## InCdCsTe3 [C2/c, no. 15]
rev-vdW-DF2 results
lattice parameter along the a axis: 12.630 angstrom
b lattice parameter: 12.633 angstrom
cell parameter along the c axis: 24.610 angstrom
∠(a, c): 97.40 degrees

## monoclinic Ga2O3
r²SCAN+rVV10 results
lattice parameter along the a axis: 12.205 angstrom
b lattice parameter: 3.033 angstrom
cell parameter along the c axis: 5.797 angstrom
∠(a, c): 103.82 degrees
experiment: a = 12.219, b = 3.04, c = 5.805 Å (monoclinic beta, ceramic, powder XRD, on the paper's own axes)

## alpha-CaB4O7
B3LYP results
lattice parameter along the a axis: 7.934 angstrom
b lattice parameter: 9.913 angstrom
cell parameter along the c axis: 14.543 angstrom
∠(a, c): 120.62 degrees

## full-Heusler TiRu2Ge
optB86b-vdW results
lattice parameter along the a axis: 6.044 angstrom
experiment: a = 6.034 Å (polycrystal, 300 K, powder X-ray diffraction)

## Ta2NiBa3O9 [P-3m1, no. 164]
HSE06+D3 results
lattice parameter along the a axis: 5.701 angstrom
cell parameter along the c axis: 7.017 angstrom
experiment: a = 5.755, c = 7.075 Å (diffraction)

## CsBi3Se5 [Pnma]
PBE+D3 results
lattice parameter along the a axis: 22.529 angstrom
b lattice parameter: 4.145 angstrom
cell parameter along the c axis: 12.404 angstrom
experiment: a = 22.74, b = 4.171, c = 12.472 Å (293 K, diffraction, on the paper's own axes)

## Sn2Ga2S5 [Pna2_1, no. 33]
r2SCAN meta-GGA results
lattice parameter along the a axis: 12.554 angstrom
b lattice parameter: 6.328 angstrom
cell parameter along the c axis: 10.973 angstrom
experiment: a = 12.41, b = 6.22, c = 10.88 Å (diffraction, on the paper's own axes)

## SiI4 [Pa-3, no. 205]
r²SCAN+D3 results
lattice parameter along the a axis: 11.952 angstrom
experiment: a = 11.98 Å (diffraction)

## Ga4Bi2O9 [Pbam, no. 55]
SCAN results
lattice parameter along the a axis: 7.951 angstrom
b lattice parameter: 8.311 angstrom
cell parameter along the c axis: 5.905 angstrom
experiment: a = 7.46, b = 8.058, c = 5.747 Å (293 K, diffraction, on the paper's own axes)

## C15 Laves phase V2Ta
r²SCAN+D3 results
lattice parameter along the a axis: 7.060 angstrom
experiment: a = 7.16 Å (MgCu2 type, neutron diffraction)

## kieserite-type FeSO4·H2O
B3LYP results
lattice parameter along the a axis: 7.025 angstrom
b lattice parameter: 7.804 angstrom
cell parameter along the c axis: 7.788 angstrom
∠(a, c): 115.14 degrees
experiment: a = 7.04, b = 7.576, c = 7.745 Å (single crystal, 113 K, single-crystal XRD, on the paper's own axes)

## Na6Si3OS8 [P2_1/c, no. 14]
vdW-DF3-opt2 results
lattice parameter along the a axis: 6.758 angstrom
b lattice parameter: 14.287 angstrom
cell parameter along the c axis: 17.356 angstrom
∠(a, c): 112.54 degrees

## ZnNa2Ge2S6 [Cc, no. 9]
optB88-vdW results
lattice parameter along the a axis: 7.249 angstrom
b lattice parameter: 12.423 angstrom
cell parameter along the c axis: 11.536 angstrom
∠(a, c): 99.89 degrees

## åkermanite (MgCa2Si2O7)
vdW-DF2 results
lattice parameter along the a axis: 7.949 angstrom
cell parameter along the c axis: 5.083 angstrom
experiment: a = 7.837, c = 5.011 Å (akermanite, powder, XRD Rietveld refinement)

## SmScO3 [Pnma]
r2SCAN meta-GGA results
lattice parameter along the a axis: 5.772 angstrom
b lattice parameter: 7.969 angstrom
cell parameter along the c axis: 5.516 angstrom
experiment: a = 5.762, b = 7.967, c = 5.534 Å (diffraction, on the paper's own axes)

## Cu2Sb [P4/nmm, no. 129]
DFT (PBEsol) results
lattice parameter along the a axis: 3.957 angstrom
cell parameter along the c axis: 6.060 angstrom
experiment: a = 4.001, c = 6.103 Å (295 K, powder XRD)

## antifluorite K2O
revPBE results
lattice parameter along the a axis: 6.608 angstrom
experiment: a = 6.449 Å (antifluorite)

## BiTeI [P3m1, no. 156]
OFR2 results
lattice parameter along the a axis: 4.341 angstrom
cell parameter along the c axis: 7.016 angstrom
experiment: a = 4.339 Å

## CdNa2Ge2Se6 [Cc, no. 9]
r2SCAN meta-GGA results
lattice parameter along the a axis: 7.649 angstrom
b lattice parameter: 13.310 angstrom
cell parameter along the c axis: 12.227 angstrom
∠(a, c): 98.66 degrees

## seligmannite CuPbAsS3
revTPSS results
lattice parameter along the a axis: 7.693 angstrom
b lattice parameter: 8.025 angstrom
cell parameter along the c axis: 8.625 angstrom
experiment: a = 7.636, b = 8.081, c = 8.747 Å (diffraction, on the paper's own axes)

## La3Si2 [P4/mbm, no. 127]
PBE0 results
lattice parameter along the a axis: 7.931 angstrom
cell parameter along the c axis: 4.489 angstrom
experiment: a = 7.87, c = 4.5 Å

## Bi12SiO20 [I23]
DFT (PBEsol) results
lattice parameter along the a axis: 10.072 angstrom
experiment: a = 10.104 Å (sillenite, single crystal)

## HfAu3 [Pmmn]
HSEsol results
lattice parameter along the a axis: 4.802 angstrom
b lattice parameter: 5.973 angstrom
cell parameter along the c axis: 4.877 angstrom

## Ta2SrO6 [Pnma, no. 62]
DFT (PBEsol) results
lattice parameter along the a axis: 11.035 angstrom
b lattice parameter: 7.620 angstrom
cell parameter along the c axis: 5.586 angstrom
experiment: a = 11.013, b = 7.632, c = 5.621 Å (diffraction, on the paper's own axes)

## Heusler MnCo2Si [Fm-3m, no. 225]
optB88-vdW results
lattice parameter along the a axis: 5.627 angstrom
experiment: a = 5.654 Å

## Ga2MgS4 [C2/c, no. 15]
BLYP results
lattice parameter along the a axis: 13.282 angstrom
b lattice parameter: 23.242 angstrom
cell parameter along the c axis: 6.582 angstrom
∠(a, c): 108.14 degrees

## Co3Lu [R-3m, no. 166]
vdW-DF2 results
lattice parameter along the a axis: 5.041 angstrom
cell parameter along the c axis: 24.579 angstrom
experiment: a = 4.955, c = 24.101 Å (PuNi3 type, X-ray diffraction)

## ScNi [Pm-3m]
r2SCAN meta-GGA results
lattice parameter along the a axis: 3.149 angstrom
experiment: a = 3.171 Å (diffraction)

## Zn2P2S6 [C2/m, no. 12]
r²SCAN+D3 results
lattice parameter along the a axis: 5.937 angstrom
b lattice parameter: 10.282 angstrom
cell parameter along the c axis: 6.733 angstrom
∠(a, c): 106.99 degrees
experiment: a = 5.97 Å (on the paper's own axes)

## tetragonal CdP2
r²SCAN+rVV10 results
lattice parameter along the a axis: 5.290 angstrom
cell parameter along the c axis: 19.788 angstrom
experiment: a = 5.283, c = 19.808 Å (diffraction)

## ErSi [Cmcm, no. 63]
revPBE+D3 results
lattice parameter along the a axis: 4.171 angstrom
b lattice parameter: 10.291 angstrom
cell parameter along the c axis: 3.747 angstrom
experiment: a = 4.19, b = 10.35, c = 3.78 Å (diffraction, on the paper's own axes)

## B20 AlPt
revPBE+D3 results
lattice parameter along the a axis: 4.833 angstrom
experiment: a = 4.864 Å (cubic chiral B20 (FeSi type), 300 K, powder XRD)